Simulation summary

PBEsol run on AlGaWO6 [P-31c, #163] finished: elastic stiffness c13 = 127.2 GPa, elastic stiffness c33 = 298.4 GPa, elastic stiffness c44 = 106.9 GPa, polycrystalline Poisson's ratio ν (Hill average) = 0.284, polycrystalline longitudinal sound velocity = 7.055 km s⁻¹, polycrystalline shear wave velocity = 3.875 km s⁻¹
revTPSS run on ordered Ge1.5Sn0.5C3 [R3m, #160] finished: mean density of states in a window of roughly ±0.2 eV centred on EF = 0.125 states/eV per atom
SCAN run on Ag2MgSiO4 [I-4, #82], pressure: 8 GPa finished: average volume per atom = 12.1 Å3/atom
r2SCAN run on V6Cr2Mo3In [Immm, #71] finished: average volume per atom = 14.0 Å3/atom
PBEsol run on CuAgSbO3 [Pc, #7], pressure: 10 GPa finished: effective mass of electrons = 1.66 m_e
r2SCAN run on HfTiRuNi [P4mm, #99] finished: formation enthalpy = -0.59 eV per atom
rVV10 run on C4H12CuN2O4 [P21/c] finished: average volume per atom = 8.4 Å3/atom; vs measured: volume 8.71 Å³/atom (295 K, diffraction)
PBEsol run on Ta2RuCo [P4/mmm] finished: mean density of states in a window of roughly ±0.4 eV centred on EF = 0.946 states/eV per atom, largest local magnetic moment (spin contribution) = 1.137 μB
PBEsol run on CrCoPt2 [P4/mmm, #123] (remark: doubtful) finished: calculated band gap = 0.00 eV
PBEsol run on epsilon-Bi2O3 [Pccn, #56], under biaxial strain of -1.2% in the (001) plane finished: harmonic mean of the directional hole effective masses = 0.740 m_e, strain energy = 1.977 meV atom⁻¹, average in-plane stress (σxx + σyy)/2 (tensile > 0) = -1.217 GPa
r2SCAN run on Zn6S2Te3Se [P1, #1] finished: harmonic mean of the directional hole effective masses = 0.325 m_e
MS2 run on YWAs3 [P21/m, #11] (remark: doubtful: it includes the strain energy of another functional's geometry) finished: formation enthalpy = -0.13 eV per atom
PBEsol run on ordered In0.25Sc0.75N [R3m, #160] finished: elastic stiffness c33 = 233.4 GPa, elastic stiffness c44 = 37.73 GPa, polycrystalline Poisson's ratio ν (Hill average) = 0.359, polycrystalline longitudinal sound velocity = 6.872 km s⁻¹, polycrystalline shear wave velocity = 3.225 km s⁻¹, Debye characteristic temperature from elastic data = 442.9 K
SG4 run on C6H7NO3 [P21/m, #11] finished: effective mass of electrons = 3.07 m_e
r2SCAN run on Ti3CoPd2Ge3 [Amm2, #38] finished: cell parameter a = 3.727 Å, b = 11.36 Å, unit-cell parameter c = 6.322 Å, density = 7.854 g/cm³, avg. NN distance rNN = 2.476 Å
r2SCAN run on PdTaF6 [Fm-3m] finished: average volume per atom = 19.8 Å3/atom